Within DFT-HSE06, Pb₇Sn₈MoTe₁₆ (Fmm2, orthorhombic) is found to have a theoretical band gap of 0.00 eV.

AgZn2GaS4 (I-4) was studied in G0W0@r²SCAN (with r²SCAN's spin-orbit coupling added), where its theoretical lowest direct energy gap at the G0W0 level including spin–orbit interaction equals 2.60 eV and its theoretical energy difference between the lowest direct and fundamental quasiparticle gaps (G₀W₀ including spin–orbit coupling) equals 0.00 eV.

Within DFT-r2SCAN, La₂Ni₄ZnSi₃ (P4̄m2, tetragonal) is found to have an elastic shear modulus of 45 GPa and a modulus of elasticity of 121 GPa.

Within DFT-PBEsol, the LuRuB₂ (101) surface (Pnma, orthorhombic) is found to have a surface formation energy of 2.22 J m⁻².

NaLaCu₂P₂ (P3̄m1, trigonal) was studied in r²SCAN+rVV10, where its cell volume per atom equals 18.6 Å³ per atom.

AgIn₃As₂Se₂ (P4̄m2, tetragonal) was studied in DFT-HSE06, where its theoretical smallest direct band-gap energy E_g,dir equals 0.45 eV and its theoretical fundamental gap including spin–orbit effects equals 0.36 eV.

Within HSE06, as a correction to r²SCAN, the (11-1) surface of Ba2LaTaO6 (C2/m) (remark: edges about 1.0 eV deeper on a face of like energy) is found to have a HSE06 electron affinity of 0.18 eV and an IP_HSE06 of 5.30 eV.

Within DFT-r2SCAN, Tl₂SnSb (P4mm, tetragonal) is found to have a net spin moment of 0.00 Bohr magnetons per atom.

LiLa(CO₃)₂ (C2/c, monoclinic) was studied in DFT-HSE06, where its theoretical smallest direct band-gap energy E_g,dir equals 7.03 eV and its theoretical fundamental gap including spin–orbit effects equals 6.95 eV.

Within r²SCAN+rVV10, against HSE06's band edges, Mn on Si's site in Ag2SiSe3 (Cmc21) is found to have an acceptor energy level E_A measured from the top of the valence band of 0.52 eV, a depth ΔE of the deepest defect level from the closer of E_c and E_v of 0.52 eV, a defect PL peak position of 0.82 eV and a classical barrier for nonradiative carrier capture of 1.18 eV.

HoNiBi (F4̄3m, cubic) was studied in DFT-r2SCAN (remark: 4f moments left out), where its net spin moment equals 0.00 Bohr magnetons per atom.

Within DFT-r2SCAN, NaAuIn₂ (Cmcm, orthorhombic) is found to have a formation enthalpy of -0.38 eV atom⁻¹.

Within DFT-r2SCAN, a Li interstitial defect in HfZrO₄ (P2₁/c, monoclinic) is found to have a ΔV_rel(Li_i) of 5.4 Å3 and a change in total cell magnetisation on addition of one lithium atom of 0.00 Bohr magnetons.

Within DFT-r2SCAN, Fe2Co2Al7 (I4/mmm) (remark: the magnetic order is undecided) is found to have a net spin moment of 0.00 Bohr magnetons per atom.

An As atom occupying a Se lattice site in ScInSe₂ (R3̄m, rhombohedral) was studied in the study of a defect (r²SCAN+rVV10, against HSE06's band edges), where its energy of formation of the defect with the Fermi energy at the gap centre, in the growth limit that favours it equals 0.18 eV.

the HfVN₂ (101̄4) surface (P6₃/mmc, hexagonal) was studied in DFT-r2SCAN, where its surface formation energy equals 1.74 J m⁻².

the Cd₂Zn₂TeSe₃ (210) surface (C2, monoclinic) was studied in r²SCAN+rVV10, where its surface formation energy equals 0.47 J m⁻².

Within DFT-PBEsol, the Ta₂VB₄ (015) surface (Immm, orthorhombic) is found to have a surface formation energy of 3.14 J m⁻².

The (11-20) surface of ErFe3Co2 (P6/mmm) (slab: large) was studied in DFT-r2SCAN, where its r²SCAN adsorption energy of H₂O equals -1.22 eV, its r²SCAN adsorption energy of NH₃ equals -1.13 eV and its adsorption energy of H₂O relative to that of NH₃ at the r²SCAN level equals -0.093 eV.

Within r²SCAN+rVV10, YGaS3 (Ama2) is found to have a formation enthalpy of -1.56 eV atom⁻¹.

Within DFT-r2SCAN, the TaV₅C₄ (001) surface (C2/m, monoclinic) is found to have a surface formation energy of 2.83 J m⁻².

Within DFT-r2SCAN, W₅N₆ (P6₃/mcm, hexagonal) is found to have a volumetric mass density of 14.41 g/cm³, an energy relative to the most stable decomposition products of 10 meV/atom, a cohesive energy of 6.74 eV atom⁻¹ and a total DOS at the Fermi energy of 0.07 per eV per atom.

Ag₈MnSb₇S₈ (P1, triclinic) was studied in r²SCAN+rVV10, where its cell volume per atom equals 24.1 Å³ per atom.

wurtzite-derived ZnSiN₂ was studied in DFT-r2SCAN, where its cell volume per atom equals 10.3 Å³ per atom.

Within DFT-r2SCAN, Ca3Co(CN)3 (P63/m) is found to have a volumetric mass density of 2.82 g/cm³, an energy relative to the most stable decomposition products of -13 meV/atom and a cohesive energy of 5.54 eV atom⁻¹.

Within DFT-HSE06, HgS₂ (Pa3̄, cubic) is found to have a theoretical smallest direct band-gap energy E_g,dir of 0.81 eV, a theoretical fundamental gap including spin–orbit effects of 0.64 eV, a volumetric mass density of 6.61 g/cm³ and an energy relative to the most stable decomposition products of 162 meV/atom.

The (010) surface of α-BaZn2As2 (Pnma) was studied in r²SCAN+rVV10, where its surface formation energy equals 0.82 J m⁻².

Within r²SCAN+rVV10, the BiS₂ (312̄) surface (C2/m, monoclinic) is found to have a surface formation energy of 0.45 J m⁻².

Within DFT-r2SCAN, Pd5Ga3 (Pbam) is found to have a cell volume per atom of 14.6 Å³ per atom. Experimentally, it has a volume of 14.35 Å³/atom (diffraction).

In₂Te₃ (Cc, monoclinic) (elements: metals) was studied in r²SCAN+rVV10 (remark: another defect is cheaper), where its minimum site-exchange energy of two unlike atoms equals 2.34 eV.

Within DFT-HSE06, Sr₃Ta₄O₁₂F₂ (R3̄m, rhombohedral) is found to have a theoretical band gap of 4.96 eV.

Within DFT-r2SCAN, KClO₂ (Cmcm, orthorhombic) is found to have a formation enthalpy of -0.77 eV atom⁻¹.